{"formula": "AsGa3N2", "sg": "Cmc21", "xc": "DFT-r2SCAN", "volume [A^3/atom]": 14.4}
{"formula": "HfRuIrAl", "sg": "F-43m", "case": "on the lattice of TiRuIrAl", "xc": "r2SCAN+rVV10", "calculated minimum vertical band gap [eV]": 0.410}
{"formula": "As4BeGeSiZn", "sg": "I-4", "xc": "LAK", "remark": "doubtful: it includes the strain energy of another functional's geometry", "formation energy per atom [eV/atom]": -0.23}
{"formula": "GeSe6Sn2", "sg": "R-3", "xc": "HSE06+D3(BJ)", "remark": "without LO-TO splitting", "maximum zone-center phonon frequency (no LO-TO splitting) [1/cm]": 277}
{"formula": "Pb3Mg2Se2Te3", "sg": "Imm2", "xc": "PET-MAD-S 1.6 (machine-learned potential)", "formation energy per atom [eV/atom]": -0.76}
{"formula": "Ga3InP3Sb", "sg": "R3m", "xc": "GAM", "lowest optical phonon frequency at Γ (imaginary shown as negative) [1/cm]": 46.75}
{"formula": "As2Cd", "sg": "I4122", "case": "-2.25% uniaxial strain along [110], other dimensions held", "xc": "PET-OMat-S (machine-learned potential)", "remark": "without LO-TO splitting", "maximum zone-center phonon frequency (no LO-TO splitting) [1/cm]": 245}
{"formula": "ZrN2O6F2", "sg": "P-3m1", "xc": "rVV10", "electron effective mass m* [m_0]": 0.86}
{"formula": "D022 Ni3Ta", "case": "-2.4% biaxial strain in the (100) plane", "xc": "EAM (force field)", "volume [A^3/atom]": 11.6, "experiment": "unstrained Ni3Ta (I4/mmm): volume 12.26 Å³/atom (diffraction)"}
{"formula": "Fr4Na4SeTe3", "sg": "I4mm", "case": "+1% uniaxial strain along [110]", "xc": "DFT-r2SCAN", "energy relative to the unstrained structure [meV/atom]": 0.263, "stress along the uniaxial loading direction (positive for tension) [GPa]": 0.224}
{"formula": "AlRe2", "sg": "I4/mmm", "xc": "DFT (LDA)", "electronic DOS in a window of about ±0.2 eV centered on the Fermi energy [states/eV per atom]": 0.461}
{"formula": "HfO8Si2Sn", "sg": "Cmm2", "xc": "DFT-PBEsol", "formation energy per atom [eV/atom]": -2.63}
{"formula": "HfMgO3", "sg": "Cmcm", "xc": "MACE-MPA-0 (machine-learned potential)", "remark": "without LO-TO splitting", "maximum zone-center phonon frequency (no LO-TO splitting) [1/cm]": 683}
{"formula": "BaCu4Sb2", "sg": "Cmmm", "xc": "DFT-PBEsol", "formation energy per atom [eV/atom]": -0.25}
{"formula": "GeSi7", "sg": "R3m", "case": "on the lattice of SnSi7", "xc": "DFT-PBEsol", "mean nearest-neighbour distance [Å]": 2.404, "⟨d⟩ from the Ge site to its 4 NNs [Å]": 2.430}
{"formula": "SeZn", "sg": "R3m", "case": "+1% biaxial strain in the (0001) plane", "xc": "Stillinger-Weber (force field)", "energy relative to the unstrained structure [meV/atom]": 1.601, "avg. in-plane stress (+ = tension) [GPa]": 1.142}
{"formula": "AgBaSn", "sg": "P-6m2", "xc": "DFT-PBEsol", "volume [A^3/atom]": 29.6}
{"formula": "AgCuSe4SiZn", "sg": "I-4", "xc": "DFT-PBEsol", "Voigt–Reuss–Hill shear modulus [GPa]": 23.15, "polycrystalline Young's modulus (Hill) [GPa]": 62.32, "single-crystal elastic constant C11 [GPa]": 86.71, "single-crystal elastic constant C12 [GPa]": 56.34, "single-crystal elastic constant C13 [GPa]": 58.20}
{"formula": "Al4BPSb4", "sg": "R3m", "xc": "DFT-r2SCAN", "formation energy per atom [eV/atom]": -0.10}
{"formula": "BiLa2O2", "sg": "I4/mmm", "case": "+1.6% biaxial strain in the (001) plane, other dimensions held", "xc": "SevenNet-l3i5 (machine-learned potential)", "remark": "without LO-TO splitting", "maximum zone-center phonon frequency (no LO-TO splitting) [1/cm]": 392}
{"formula": "B2NRh2Sr", "sg": "I4/mmm", "case": "at 2.5 GPa", "xc": "HSEsol", "lowest optical phonon frequency at Γ (imaginary shown as negative) [1/cm]": 132.2}
{"formula": "MnNi2Pd", "sg": "P4/mmm", "xc": "PET-OMat-S (machine-learned potential)", "lowest optical phonon frequency at Γ (imaginary shown as negative) [1/cm]": 157.7}
{"formula": "HfS2Te2W", "sg": "P3m1", "xc": "optPBE-vdW", "formation energy per atom [eV/atom]": -0.70}
{"formula": "Ca2MgRh3", "sg": "R-3m", "xc": "DFT-HSE06", "remark": "without LO-TO splitting", "maximum zone-center phonon frequency (no LO-TO splitting) [1/cm]": 342}